Computed values

[r2SCAN] Dy2CuGe4O12 (space group P-1): cell volume per atom = 13 Å^3/atom; vs experimental value: volume 13.24 Å³/atom (diffraction)
[r2SCAN+rVV10] AgIn₃As₂Se₂ (space group P4̄m2, no. 115): cell volume per atom = 28 Å^3/atom
[r2SCAN] GdAlₓGa₁₋ₓO₃ (x = 0.75) (space group Pnma, no. 62), randomly substituted solid solution: cell volume per atom = 11 Å^3/atom
[r2SCAN] monoclinic In₂Ge₂O₇: cell volume per atom = 13 Å^3/atom; vs experimental value: volume 12.73 Å³/atom (300 K, diffraction)